First-principles data

CdSe2Zn (No. 160), -2% biaxial strain parallel to (0001) | DD-RSH-CAM | calculated lowest direct band-gap energy E_dir: 1.905 eV [measured: unstrained CdSe2Zn (alloy, F-43m): band gap 2.1 eV (experimental value quoted from Adachi's 2009 compilation)]
AgAlSe4Si (No. 82), uniaxial [001] strain of -1% | PBEsol | calculated lowest direct band-gap energy E_dir: 2.083 eV
perfluoroethylene (No. 14), 1 GPa | r²SCAN+D3(BJ) | calculated lowest direct band-gap energy E_dir: 5.615 eV
cubic aluminium nitride (No. 216), +4.5% [001] uniaxial strain, lateral dimensions fixed | DD-RSH-CAM | calculated lowest direct band-gap energy E_dir: 5.729 eV [measured: AlN (F-43m): smallest direct gap 5.93 eV (film, spectroscopic ellipsometry)]
PSbSe2Te (No. 8) | LDA (remark: doubtful: the gap is so narrow that the bands may be crossed or inverted) | calculated lowest direct band-gap energy E_dir: 0.183 eV
Al2As5Ga2In (No. 8) | HSE06 | calculated lowest direct band-gap energy E_dir: 1.530 eV
HgMg4Te6Zn (No. 156) | PBEsol+D3 | calculated lowest direct band-gap energy E_dir: 0.668 eV
Al5InP6 (No. 146) | r2SCAN | calculated lowest direct band-gap energy E_dir: 2.586 eV
zinc metagermanate (No. 38), uniaxial [010] strain of +0.8% | r²SCANh | calculated lowest direct band-gap energy E_dir: 3.002 eV
TlScF6 (R-3), at 20 GPa | HSE06 | calculated lowest direct band-gap energy E_dir: 6.494 eV
BiKLi2 (No. 59) | HSE06 | calculated lowest direct band-gap energy E_dir: 0.772 eV | hole conductivity effective mass (directional harmonic mean): 0.236 m_0
FK2NbO3 (No. 107) | r2SCAN | calculated lowest direct band-gap energy E_dir: 3.017 eV